How well do first-principles methods describe C7H10B2O5 (P-1)?

Volume: calculated: r2SCAN+rVV10 9 Å³/atom | lab: 9.50 Å³/atom (100 K, diffraction)